formula & symmetry & case & theory & remark & volume [A^3/atom] & experimental value \\
\hline
FeNbTe3 & P21/m & no spin & PBE+D3(BJ) & - & 23.4 & - \\
InGa6As7 & R3m & at 8 GPa & MACE-MPA-0 (machine-learned potential) & - & 22.1 & - \\
Na3Sb & Pmm2 & +0.8% uniaxial strain along [010] & SevenNet-l3i5 (machine-learned potential) & - & 28.6 & unstrained Na3Sb (P63/mmc): volume 29.48 Å³/atom (diffraction) \\
Fe2YSi2 & I4/mmm & - & DFT-PBE & - & 15.0 & - \\
Hf₅C₄N & R3̄m, no. 166 & +3.6% isotropic strain within the (0001) plane & MACE-MPA-0 (machine-learned potential) & - & 13.0 & - \\
Ag₂CO₃ & C2/m, no. 12 & - & PET-MAD-S 1.6 (machine-learned potential) & - & 12.7 & Ag2CO3 (P21/m): volume 12.57 Å³/atom (diffraction) \\
geikielite (MgTiO₃) & R3̄, no. 148 & - & PET-OMAD-S (machine-learned potential) & - & 10.2 & volume 10.25 Å³/atom (diffraction) \\
MoCoGe & P-62m & - & DFT-PBEsol & - & 13.1 & - \\
TiNbO4 & Cmmm & - & DFT-r2SCAN & - & 11.1 & - \\
ZnO & P4₂/mnm, no. 136 & [100] axis strained uniaxially by -2.25% & DFT-PBEsol & - & 12.3 & unstrained ZnO (P63mc): volume 11.90 Å³/atom (293 K, diffraction) \\
LaCo₄Ni₆Ge₂ & P4/nmm, no. 129 & - & DFT-PBE & - & 13.0 & - \\
SnGe2O6 & C222 & at 5 GPa & DFT-PBE & - & 17.4 & - \\
CsAlSiO4 & Pna21 & - & MACE-MPA-0 (machine-learned potential) & - & 17.1 & volume 16.22 Å³/atom (diffraction) \\
TlPbClI₂ & P4/mmm, no. 123 & under an applied pressure of 1.5 GPa & PET-MAD-S 1.6 (machine-learned potential) & - & 41.3 & - \\
TaVS₅ & I4mm, no. 107 & - & PET-OMAD-S (machine-learned potential) & - & 30.8 & - \\
InAlN2 & R-3m & - & DFT-PBEsol & - & 10.4 & - \\
Fe₂PtCo & Pmmm, no. 47 & - & PET-OMat-S (machine-learned potential) & - & 12.7 & - \\
ZnNiPCl & I-4m2 & - & DFT-PBE & - & 17.1 & - \\
ordered AgTa₀.₅Nb₀.₅O₃ & R3, no. 146 & - & rev-vdW-DF2 & - & 12.3 & - \\
Ba₂SnTiO₆ & Amm2, no. 38 & [010] axis strained uniaxially by -1.5% & rigid-ion Morse (force field) & doubtful & 13.3 & - \\
zinc-blende GaP & F-43m & - & GFN1-xTB (tight binding) & - & 22.5 & volume 20.24 Å³/atom (diffraction) \\
ordered Ca₀.₅Ba₀.₅ZrO₃ & P4/mmm, no. 123 & - & DFT-PBE & - & 14.6 & - \\
MnCoB₂ & Pmn2₁, no. 31 & [100] axis strained uniaxially by -1% & DFT-PBEsol & - & 7.8 & - \\
Y3Sc2AlN6 & Cm & - & PET-MAD-S 1.6 (machine-learned potential) & - & 12.6 & - \\